crystal & symmetry & system & method & result & experiment \\
\hline
Ba$_{4}$Zr$_{3}$Te$_{10}$ & #139 & - & GGA-PBEsol & formation energy per atom -1.2 eV/atom & - \\
Pb$_{4}$As$_{2}$O & #107 & - & MACE-MPA-0 (machine-learned potential) & formation energy per atom -0.2 eV/atom & - \\
Mo2Re2S3Te5 & P3m1 & at 0.5 GPa & HSE06 hybrid DFT & magnetic moment per atom 0.1 μ_B/atom & - \\
LiHfRhGe & #216 & - & GGA-PBEsol & isotropic Poisson ratio (VRH) 0.297; isotropic aggregate V$_{P}$ 4.936 km s⁻¹; transverse elastic wave velocity in the polycrystal 2.652 km s⁻¹; Θ$_{D}$ (elastic) 361.2 K & - \\
aluminium arsenate & #63 & - & GGA-PBEsol & formation energy per atom -1.9 eV/atom & AlAsO4 (P3121): formation enthalpy = -1431.1 kJ/mol (298.15 K) \\
NaCl-type mercuric sulfide & - & - & r2SCAN meta-GGA & mean atomic volume 21 Å³ per atom & HgS (F-43m): volume = 25.05 Å³/atom (diffraction) \\
TiPtS$_{4}$ & #10 & at 1.5 GPa & r2SCAN+D3(BJ) & mean atomic volume 18 Å³ per atom & - \\
Co$_{4}$Ni & #71 & -1% biaxial strain in the (100) plane & GGA-PBEsol & first-shell Ni bond distance (max.) 2.453 angstrom; out-of-plane strain normal to (100) 0.701 % & - \\